Crystal; Space group; System; experimental value; Method; Remark; Result
MgZnHfO4; No. 74; -; -; r2SCAN meta-GGA; -; electron effective mass m* 0.39 m_e
Cs2KRbAu2P2; Pm; at 8 GPa; -; GW (G0W0@r2SCAN); -; calculated bandgap 1.27 eV
Zn3Ga2O6; No. 160; -; -; r2SCAN meta-GGA; -; atomic volume 11.0 Å³ per atom
YPtSb; F-43m; -; volume 23.05 Å³/atom (diffraction); DFT (PBEsol); -; atomic volume 23.2 Å³ per atom
Sc2SnSe4; No. 12; -; -; r2SCAN meta-GGA; -; formation energy -1.49 eV/atom
Zn5S4Te; R3m; -; -; GW (G0W0@r2SCAN); -; calculated lowest direct band-gap energy E_dir 1.463 eV
CdCoSnSe4; No. 82; -; -; HSE06 hybrid DFT; not the ground state; atomic volume 27.7 Å³ per atom
TaNi3; No. 223; -; -; HSE06 hybrid DFT; -; density of states N(E) averaged over approximately EF ± 0.2 eV 0.567 states/eV per atom
molybdenum; -; +1.6% biaxial strain in (110), no Poisson relaxation; -; TASK; -; "density of states N(E) averaged over approximately EF ± 0.2 eV 0.557 states/eV per atom; average Fermi velocity 8.463 10⁵ m/s"
LaAuSi; No. 194; -; -; MACE-MPA-0 (machine-learned potential); -; atomic volume 23.5 Å³ per atom
L12 Pt3Ag; -; -; volume 14.83 Å³/atom (diffraction); HSE06 hybrid DFT; -; atomic volume 15.5 Å³ per atom
A15 Nb3Si; Pm-3n; +3% biaxial strain in the (001) plane, other dimensions held; -; DFT (PBEsol); -; "density of states N(E) averaged over approximately EF ± 0.2 eV 1.369 states/eV per atom; E_strained − E_unstrained 38.16 meV atom⁻¹; mean in-plane stress (negative in compression) 11.61 GPa"